tetradymite (Bi$_{2}$Te$_{2}$S) in R$\bar{3}$m, no. 166 | hybrid DFT (HSE06) | calculated direct band gap: 0.84 eV | calculated band gap including spin-orbit coupling: 0.10 eV [measured: band gap 0.22 eV (polycrystal, from the Seebeck coefficient against temperature)]
tetragonal CdSb$_{2}$ in I4$_{1}$22, no. 98 | hybrid DFT (HSE06) | calculated direct band gap: 0.75 eV
monoclinic Bi$_{3}$SbSe$_{3}$ in P2$_{1}$/m, no. 11 | hybrid DFT (HSE06) | calculated direct band gap: 0.76 eV | calculated band gap including spin-orbit coupling: 0.00 eV
CrWO4 in Cmmm | DFT (r2SCAN) | calculated direct band gap: 0.15 eV | calculated band gap including spin-orbit coupling: 0.00 eV
chalcopyrite MgGeSb$_{2}$ | hybrid DFT (HSE06) | calculated direct band gap: 0.93 eV | calculated band gap including spin-orbit coupling: 0.75 eV
Zn3WN4 in Pmn21 | hybrid DFT (HSE06) | calculated direct band gap: 4.08 eV | calculated band gap including spin-orbit coupling: 3.85 eV [measured: band gap 4.0 eV (powder, diffuse reflectance)]
orthorhombic Mg$_{2}$AsN$_{3}$ in Cmc2$_{1}$, no. 36 | hybrid DFT (HSE06) | calculated direct band gap: 4.22 eV
wurtzite magnesium telluride | hybrid DFT (HSE06) | calculated direct band gap: 3.31 eV | calculated band gap including spin-orbit coupling: 3.03 eV [measured: band gap 3.49 eV (β, wurtzite, direct)]